Calculated properties

ordered Mg0.75Zn0.25Se (P-43m, #215) was studied in PET-OMat-S (machine-learned potential) (remark: without LO-TO splitting), where its top zone-centre optical mode equals 298 cm⁻¹.

hexagonal La2O3 (P-3m1) was studied in MACE-MPA-0 (machine-learned potential) (remark: without LO-TO splitting), where its top zone-centre optical mode equals 408 cm⁻¹. In experiments on it, the highest zone-centre phonon is 408 cm⁻¹ (single crystal, Raman spectroscopy).

Zn4SnSiO8 (P2/m, #10) was studied in MACE-MPA-0 (machine-learned potential) (remark: without LO-TO splitting), where its top zone-centre optical mode equals 747 cm⁻¹.

RbKPb2I6 (P4/mmm, #123) was studied in DFT (PBEsol) (remark: without LO-TO splitting), where its top zone-centre optical mode equals 121 cm⁻¹.

Within MACE-MPA-0 (machine-learned potential), AuBiTe2 (P3m1, #156) (remark: without LO-TO splitting) is found to have a top zone-centre optical mode of 128 cm⁻¹.

Cd2AsCl (P3m1, #156) (at p = 6 GPa) was studied in DFT (PBEsol) (remark: without LO-TO splitting), where its top zone-centre optical mode equals 236 cm⁻¹.

Within r2SCAN meta-GGA, CdZnSb4 (F222) (remark: without LO-TO splitting) is found to have a top zone-centre optical mode of 177 cm⁻¹.

Within RPBE, damiaoite (PtIn2) (remark: without LO-TO splitting) is found to have a top zone-centre optical mode of 126 cm⁻¹.